First-principles data

Y2Ni16Zn (R3m) by DFT (r2SCAN) → volume 12 Å³ per atom
YAg7F12 (P-1) by DFT (r2SCAN) → volume 15 Å³ per atom
Y3Co4Ge4 (Immm) by DFT (r2SCAN) → volume 17 Å³ per atom
Zr2Pt3Al5 (Cmc21) by DFT (r2SCAN) → volume 17 Å³ per atom
Mg5Pd6Sn (Cmmm) by DFT (r2SCAN) → volume 16 Å³ per atom
C10H7F2MnO2 (P-1) by r2SCAN+rVV10 → volume 10 Å³ per atom [expt.: volume 10.77 Å³/atom (113 K, diffraction)]
Fe3Al2Si3O12 (Cc) by r2SCAN+U → volume 10 Å³ per atom [expt.: Fe3Al2Si3O12 (Ia-3d): volume 9.51 Å³/atom (diffraction)]
RbBaNpO4 (I4mm) by DFT (r2SCAN) → volume 19 Å³ per atom
CuInGa5 (P4/mmm) by DFT (r2SCAN) → volume 18 Å³ per atom
Ca2AgSn (P4/mmm) by DFT (r2SCAN) → volume 27 Å³ per atom
AgNiF6 (R-3) by r2SCAN+U → volume 12 Å³ per atom
Ba5RhSb2 (Pbam) by r2SCAN+rVV10 → volume 38 Å³ per atom
La3NiRh2In2Sn (Amm2) by DFT (r2SCAN) → volume 23 Å³ per atom
Ba3Ga2Ge3 (Cmcm) by DFT (r2SCAN) → volume 29 Å³ per atom
NaAg(CO3)2 (R-3) by DFT (r2SCAN) → volume 11 Å³ per atom
Zr4BiSb (I4mm) by DFT (r2SCAN) → volume 23 Å³ per atom